DFT results

According to HSE12s, Si5C3 (No. 160) (+1% [0001] uniaxial strain) has a calculated band-gap energy of 0.00 eV.
At the HSE06+D3(BJ) level, NiNO2F6 (Cmmm) (at 1.5 GPa) (remark: doubtful) shows a calculated band-gap energy of 1.43 eV.
According to PBEsol0, wolframite-type nickel tungstate (remark: not the ground state) has a calculated band-gap energy of 4.17 eV. As measured, it has an optical gap of 3.0 eV (from a Tauc plot that assumes an indirect gap, at room temperature, by optical absorption, on a platelet of compacted powder).
According to RS-DDH, Ba2HfPtO6 (Fm-3m) has a calculated band-gap energy of 3.59 eV.
At the DFT-HSE06 level, BeZn3Se2Te2 (No. 25) shows a calculated band-gap energy of 2.27 eV.
At the HSE03 level, Zr2AuAg (Cmmm) (on the lattice of Zr2AuZn) shows a calculated band-gap energy of 0.00 eV.
According to DFT-HSE06, wurtzite zinc oxide (No. 186) (under biaxial strain of -1% in the (10-10) plane) has a calculated band-gap energy of 2.52 eV. As measured, unstrained ZnO (wurtzite, P63mc) has a band gap of 3.37 eV (bulk).
According to DFT-r2SCAN, Mg3SnS4 (No. 123) ([100]–[001] shear strain: +5.4%) has a calculated band-gap energy of 0.00 eV.
According to RS-DDH, K2CdThTe2S2 (No. 10) has a calculated band-gap energy of 2.08 eV.
According to DFT-HSE06, Cu2GeS2Se (No. 44) (under biaxial strain of +1% in the (001) plane) (remark: doubtful) has a calculated band-gap energy of 0.70 eV.
According to mTASK, Sc2SSe2 (No. 71) has a calculated band-gap energy of 1.57 eV.
According to DFT-HSE06, Rh3PtGa2 (No. 10) (under biaxial strain of +1% in the (001) plane) has a calculated band-gap energy of 0.00 eV.
According to DFT-HSE06, ordered In0.25Ga0.25Al0.5P (No. 38) has a calculated band-gap energy of 2.14 eV.
According to LC-ωPBE, Pb3MgSnS5 (No. 160) (in the unit cell of Pb3CdSnS5) has a calculated band-gap energy of 4.48 eV.
According to revTPSS, SbAlF6 (No. 148) has a calculated band-gap energy of 4.78 eV.
According to HISS, ordered Sr1.75Ca0.25N (No. 160) has a calculated band-gap energy of 0.00 eV.
At the HSE06+D3(BJ) level, CuSe (copper(II) selenide) (No. 59) shows a calculated band-gap energy of 0.00 eV.
At the SCAN+rVV10 level, BaRu2S4O2 (No. 5) (remark: doubtful: the gap is so narrow that the bands may be crossed or inverted) shows a calculated band-gap energy of 0.11 eV.
According to DFT-HSE06, Mg4MnSe2Te3 (No. 44) (in the unit cell of Cd4MnSe2Te3) has a calculated band-gap energy of 2.28 eV.
According to DFT-PBEsol, ordered Sr0.5Ca0.5O2 (No. 13) has a calculated band-gap energy of 3.01 eV.
At the r2SCAN+SOC level, NbB2 (Pmmn) (on the lattice of WB2) shows a calculated band-gap energy of 0.00 eV. In experiments on unstrained NbB2 (AlB2 type, P6/mmm), the band gap is 0 eV (a metal, no gap).
At the r2SCAN+rVV10 level, PbSc2S4 (No. 166) shows a calculated band-gap energy of 1.36 eV.
According to AM05, B8 magnesium telluride has a calculated band-gap energy of 0.84 eV. In experiments on MgTe (phase not stated), the band gap is 3.49 eV.
According to rev-vdW-DF2, Au3AsSe4 (I-42m) has a calculated band-gap energy of 0.00 eV.